DFT results

orthorhombic HfSiZr (Fmmm)
functional: r2SCAN
ΔE_f: -0.81 eV atom⁻¹

Sr2TaO4 (I4/mmm)
functional: r2SCAN
ΔE_f: -3.06 eV atom⁻¹

rhombohedral Pt3S2 (R-3m)
functional: vdW-DF-cx
ΔE_f: 0.21 eV atom⁻¹

MgP8Te (P21/m)
functional: r2SCAN+rVV10
ΔE_f: -0.17 eV atom⁻¹

Ba3Al2Sb4 (C2/m)
functional: HSE06
ΔE_f: -0.87 eV atom⁻¹

MgSi2B2 (P-3m1)
functional: r2SCAN+rVV10
ΔE_f: 0.34 eV atom⁻¹

CrThAsO6 (P-31c)
functional: r2SCAN+U
ΔE_f: -2.67 eV atom⁻¹

tetragonal O4PtSn (P-421m)
functional: r2SCAN
ΔE_f: -1.23 eV atom⁻¹

tetragonal FeGe7Mn8N16 (P-4)
functional: r2SCAN
ΔE_f: -0.38 eV atom⁻¹

SrGe7N10 (Pc)
functional: HSE06
ΔE_f: -0.17 eV atom⁻¹

cubic FPoTb (P213)
functional: r2SCAN
ΔE_f: -2.67 eV atom⁻¹

orthorhombic HfO6Ti2 (Pbcn)
functional: r2SCAN
ΔE_f: -3.48 eV atom⁻¹

tetragonal Al5Ga5OsRu4 (I4)
functional: r2SCAN
ΔE_f: -0.55 eV atom⁻¹

cubic AuLaPd4 (F-43m)
functional: r2SCAN
ΔE_f: -0.62 eV atom⁻¹

cubic Ir3RuSc4 (Im-3m)
functional: r2SCAN
ΔE_f: -1.02 eV atom⁻¹

hexagonal CW (P-6m2)
functional: PBEsol
ΔE_f: -0.24 eV atom⁻¹
lab value: formation enthalpy = -40.1 kJ/mol (at 298 K, by combustion calorimetry)

Re3N (P-6m2)
functional: r2SCAN
ΔE_f: -0.10 eV atom⁻¹

LiGaAl2SnAs4 (R3m)
functional: r2SCAN
ΔE_f: -0.50 eV atom⁻¹

cubic LaLiMg2 (Fm-3m)
functional: r2SCAN
ΔE_f: -0.03 eV atom⁻¹

MgZn2-type Tc2Y
functional: r2SCAN
ΔE_f: -0.17 eV atom⁻¹

β-As2Te3 (R-3m)
functional: HSE06+D3
ΔE_f: 0.05 eV atom⁻¹
lab value: As2Te3 (monoclinic, C2/m): formation enthalpy = -37.7 kJ/mol (298.15 K)

cubic B6Co20Ta2V (Fm-3m)
functional: r2SCAN
ΔE_f: -0.22 eV atom⁻¹

monoclinic (NF3)2·HF (C2)
functional: r2SCAN+rVV10
ΔE_f: -0.75 eV atom⁻¹

Zr2MoC3 (P63/mmc)
functional: r2SCAN
ΔE_f: -0.51 eV atom⁻¹

tetragonal GaNbZn2 (P42/mmc)
functional: r2SCAN
ΔE_f: -0.32 eV atom⁻¹

monoclinic BiTl (P21/m)
functional: r2SCAN
ΔE_f: 0.01 eV atom⁻¹

MgBe3Te4 (Pmn21)
functional: HSEsol
ΔE_f: -0.59 eV atom⁻¹

rhombohedral O3TiV (R3c)
functional: r2SCAN+U
ΔE_f: -2.89 eV atom⁻¹

orthorhombic AsCd2Ge2P3 (P2221)
functional: r2SCAN
ΔE_f: -0.16 eV atom⁻¹

Sc2CuN (I4mm)
functional: r2SCAN
ΔE_f: -1.20 eV atom⁻¹

tetragonal O6Sr3Te (I41/a)
functional: HSE06
ΔE_f: -2.36 eV atom⁻¹

monoclinic LaNa2O6Tc (P21)
functional: r2SCAN
ΔE_f: -2.25 eV atom⁻¹